First-principles data

Task: estimate the PET-OMat-S (machine-learned potential) result for Rb3VSeTe3 (space group R3m) (remark: without LO-TO splitting).
Answer: highest phonon wavenumber at q = 0 (without LO–TO splitting) 368 1/cm

Q: What does r2SCAN give for CaGeO3 wollastonite (space group P-1) (+2.4% biaxial strain in the (001) plane) (remark: doubtful)?
A: The directional harmonic mean hole mass ⟨1/m_h*⟩⁻¹ is 5.700 mₑ.

Task: estimate the LDA result for Sc4GeTe3 (space group Pm-3m).
Answer: V/N 22.6 A^3/atom

Task: estimate the BEEF-vdW result for Ag7Cu (space group Fm-3m).
Answer: bulk modulus B 80 GPa

Q: What does SCAN+rVV10 give for Rb2TiWN4 (space group I-4) (+1% equibiaxial strain in (001))?
A: The electron band mass is 0.54 mₑ.

Q: What does GLLB-SC give for C3IN (space group P21/m) (3 GPa)?
A: The electron band mass is 0.71 mₑ.

Q: What does HSE06 give for NbFe2Al (space group P4/mmm)?
A: The V/N is 12.7 A^3/atom.

Q: What does PBEsol give for Ga3Sc5N7P (space group P3m1) (on the lattice of Ga3Al5N7P)?
A: The N(E) within ~0.4 eV of E_F is 0.245 states/eV per atom.

Task: estimate the SevenNet-l3i5 (machine-learned potential) result for ZrTi4Co (space group P4/mmm).
Answer: V/N 17.3 A^3/atom

Q: What does PET-OMat-S+D3(BJ) (machine-learned potential) give for C2H7ClN4O5 (space group P21/c) (2 GPa)?
A: The V/N is 8.7 A^3/atom.

Task: estimate the WC result for Rb2NiF5 (space group P4/mmm) (ferromagnetic) (remark: doubtful: it includes the strain energy of another functional's geometry).
Answer: E_f -2.44 eV/atom

Task: estimate the HSE06 result for CaK2I4 (space group C2/m) (on the lattice of CaTl2I4).
Answer: calculated direct gap E_g,dir 4.661 eV

Measurements on AgGaS2 (I-42d) find a volume of 21.15 Å³/atom (diffraction).
Q: What does B3LYP give for AgGaS2 (space group P3m1)?
A: The V/N is 20.1 A^3/atom.

Task: estimate the MACE-MPA-0 (machine-learned potential) result for Mn2Sn (space group P-62m).
Answer: second-order elastic constant C44 37.41 GPa, Hill-averaged Poisson ratio 0.322, aggregate compressional wave velocity V_P 4.102 km/s, shear sound speed (polycrystalline) 2.103 km/s and Θ_D (elastic) 275.3 K

Task: estimate the LDA result for Ni2PdCuIn2 (space group P-6m2).
Answer: E_f -0.09 eV/atom

Task: estimate the HSE06 result for Cs4MgCdSn2 (space group C2/m).
Answer: calculated direct gap E_g,dir 0.693 eV

Task: estimate the r²SCAN+D3(BJ)-ATM result for HfTi3O8 (space group Immm) (uniaxial strain ε = +0.8% along [100]).
Answer: V/N 10.9 A^3/atom

Q: What does PBEsol give for Ba2PtO2F2 (space group I4/mmm)?
A: The E_f is -2.51 eV/atom.

Q: What does r²SCAN+D3(BJ) give for TiMo2S8 (space group P-3m1) (3 GPa) (remark: doubtful: the cell's symmetry or starting geometry may have kept it from a lower structure)?
A: The volume change is -17.57 %.

Q: What does r²SCAN+D3(BJ) give for Zr2GeBiTe2 (space group P-4m2)?
A: The V/N is 23.8 A^3/atom.

Q: What does r2SCAN give for Sn4HgSe5 (space group I4/m)?
A: The mass density is 6.686 g/cm3, the mean NN distance is 2.887 Å, the lattice parameter a is 9.514 Å, the lattice parameter c is 5.873 Å and the mean distance d_avg of the 5 nearest atoms from the Hg site is 3.035 Å.

Task: estimate the PBEsol result for TaRhAu (space group I4mm) (-3.6% biaxial strain in the (001) plane, other dimensions held).
Answer: R at 589 nm 46.00 %, optical constant n at 589 nm 4.579, optical extinction coefficient at a wavelength of 589 nm 1.673, optical constant n at 193 nm 1.589 and optical extinction coefficient at a wavelength of 193 nm 2.455

Task: estimate the MS-B86bl result for Co3RuAl4 (space group Im-3m).
Answer: E_f -0.68 eV/atom

Q: What does AM05 give for Ca2TaO3 (space group Immm) (16 GPa)?
A: The N(E) within ~0.2 eV of E_F is 0.334 states/eV per atom.